Computed values

compound & symmetry & case & functional & remark & result & observed \\
\hline
tetragonal LiCuIn$_{2}$S$_{4}$ & I-4 & - & optB88-vdW & - & calculated largest energy gap near the Fermi level 1.029 eV; calculated E$_{LUMO}$ − E$_{HOMO}$ 1.029 eV & - \\
stannite copper zinc tin sulphide & - & Hf-for-Cu substitution, 1 out of 10 & HSE06 hybrid DFT & doubtful & calculated largest energy gap near the Fermi level 0.792 eV & - \\
monoclinic PtAgO$_{2}$ & P2/m & Pd-for-Ag substitution (site 2 of 2), 1 out of 6 & HSE06 hybrid DFT & - & calculated largest energy gap near the Fermi level 1.538 eV; calculated E$_{LUMO}$ − E$_{HOMO}$ 1.538 eV; total spin moment per cell 1 μ_B; largest on-site spin moment 0.668 μ_B & - \\
4H-zinc monosulfide & P6$_{3}$mc & Sn-for-Zn substitution (site 2 of 2), 1 out of 16 & HSE06 hybrid DFT & - & calculated largest energy gap near the Fermi level 1.548 eV; calculated E$_{LUMO}$ − E$_{HOMO}$ 1.548 eV & undoped ZnS (4H, P63mc): band gap = 3.85 eV \\
Cu3TaTe4 & P-43m & Se substituting for Te, 1 in 16 & HSE06 hybrid DFT & - & calculated largest energy gap near the Fermi level 1.739 eV; calculated E$_{LUMO}$ − E$_{HOMO}$ 1.739 eV & - \\
rhombohedral CaMgSc$_{4}$O$_{8}$ & R3m & neutral O monovacancy (next to 1 Ca, 1 Mg and 2 Sc), 28-atom simulation cell & HSE06 hybrid DFT & - & calculated largest energy gap near the Fermi level 3.364 eV; calculated E$_{LUMO}$ − E$_{HOMO}$ 1.830 eV & - \\
tetragonal Rb$_{2}$Cu$_{2}$TiS$_{4}$ & P4$_{2}$/mcm & Hg-for-Cu substitution, 1 out of 8 & HSE06 hybrid DFT & - & calculated largest energy gap near the Fermi level 1.710 eV; calculated E$_{LUMO}$ − E$_{HOMO}$ 0.000 eV & undoped Rb2Cu2TiS4 (P42/mcm): band gap = 2.19 eV (optical absorption) \\
monoclinic Ga$_{2}$AlPAs$_{2}$ & C2 & Mg-for-Ga substitution (next to 3 As and 1 P), 1 out of 12 & HSE06 hybrid DFT & - & calculated largest energy gap near the Fermi level 1.990 eV; calculated E$_{LUMO}$ − E$_{HOMO}$ 0.000 eV & - \\
triclinic ordered InP$_{0.5}$Sb$_{0.5}$ & P1 & - & HSE06 hybrid DFT & - & calculated largest energy gap near the Fermi level 0.565 eV; calculated E$_{LUMO}$ − E$_{HOMO}$ 0.565 eV & - \\
monoclinic Mg$_{4}$Ag$_{8}$Ga$_{4}$OF$_{27}$ & Pm & - & r2SCAN meta-GGA & - & calculated largest energy gap near the Fermi level 1.710 eV; calculated E$_{LUMO}$ − E$_{HOMO}$ 0.268 eV & - \\
monoclinic ordered Ge$_{0.75}$Si$_{0.25}$ & C2 & Al-for-Si substitution (next to 3 Ge and 1 Si), 1 out of 6 & DFT (PBEsol) & - & calculated largest energy gap near the Fermi level 0.301 eV; calculated E$_{LUMO}$ − E$_{HOMO}$ 0.000 eV & - \\
monoclinic In$_{5}$Al$_{3}$P$_{3}$As$_{5}$ & Pm & neutral As monovacancy (site 4 of 5), 32-atom simulation cell & HSE06 hybrid DFT & doubtful: the run may have ended in a false, metastable or unconverged electronic or spin state & calculated largest energy gap near the Fermi level 0.480 eV; calculated E$_{LUMO}$ − E$_{HOMO}$ 0.000 eV; total spin moment per cell 0.250 μ_B; largest on-site spin moment 0.026 μ_B & - \\